First-principles data

Formula, Space group, Case, Theory, Result, experiment
matlockite-type SrFCl, P4/nmm, "+3% uniaxial strain along [100], other dimensions held", DFT (PBEsol), "lowest optical-branch frequency at the BZ center (negative for an imaginary mode) 99.29 cm-1; relative permittivity εr (electronic contribution, averaged over directions) 2.954; polarization-averaged long-wavelength refractive index 1.719", "unstrained SrFCl (P4/nmm): electronic permittivity 2.645 (along c), refractive index 1.651 (at 589 nm, middle principal value)"
wurtzite cadmium sulfide, -, -, DFT (PBE), lowest optical-branch frequency at the BZ center (negative for an imaginary mode) 41.20 cm-1, -
chalcopyrite AgAlSe2, I-42d, +1.5% biaxial strain in the (110) plane, PET-MAD-S 1.6 (machine-learned potential), lowest optical-branch frequency at the BZ center (negative for an imaginary mode) 33.92 cm-1, -
Mg2ZnO3, P-3m1, +0.75% biaxial strain in the (0001) plane, DFT (PBEsol), "lowest optical-branch frequency at the BZ center (negative for an imaginary mode) 139.3 cm-1; relative permittivity εr (electronic contribution, averaged over directions) 3.743; polarization-averaged long-wavelength refractive index 1.935; birefringence Δn (ne − no) -0.029", -
cubic perovskite lanthanum aluminate, -, +0.75% biaxial strain in the (001) plane, BLYP+D4, lowest optical-branch frequency at the BZ center (negative for an imaginary mode) 138.9 cm-1, -
hexagonal boron nitride, P-6m2, -, rev-vdW-DF2, lowest optical-branch frequency at the BZ center (negative for an imaginary mode) 48.74 cm-1, -
tetragonal NiIr2Si6, I4/mmm, -, DFT (PBEsol), lowest optical-branch frequency at the BZ center (negative for an imaginary mode) 93.49 cm-1, -
tetragonal VZrC2, P4/mmm, -, DFT (PBEsol), lowest optical-branch frequency at the BZ center (negative for an imaginary mode) 157.5 cm-1, -
trigonal PtSeTe, P3m1, at 0.5 GPa, r2SCAN+rVV10, lowest optical-branch frequency at the BZ center (negative for an imaginary mode) 131.3 cm-1, -
cubic ordered Mg0.75Zn0.25O, Pm-3m, -, PET-OMAD-S (machine-learned potential), lowest optical-branch frequency at the BZ center (negative for an imaginary mode) 191.2 cm-1, -
tetragonal strontium titanate, P4mm, +1.6% biaxial strain in the (001) plane, revPBE, lowest optical-branch frequency at the BZ center (negative for an imaginary mode) -186.6 cm-1, -
monoclinic W3NbS7Se, Pm, -, GFN1-xTB (tight binding), lowest optical-branch frequency at the BZ center (negative for an imaginary mode) 19.45 cm-1, -
NbWMo2S8, Pmm2, -, GFN1-xTB (tight binding), lowest optical-branch frequency at the BZ center (negative for an imaginary mode) 19.62 cm-1, -
hexagonal MoWS2Se2, P-6m2, "+1.5% uniaxial strain along [1-100], other dimensions held", PBE+D3(BJ), lowest optical-branch frequency at the BZ center (negative for an imaginary mode) 28.10 cm-1, -
rhombohedral Al2Ga5PAs6, R3m, -, SevenNet-0 (machine-learned potential), lowest optical-branch frequency at the BZ center (negative for an imaginary mode) 32.36 cm-1, -
monoclinic BiNaO2, C2/m, -, DFT (PBE), lowest optical-branch frequency at the BZ center (negative for an imaginary mode) -58.07 cm-1, -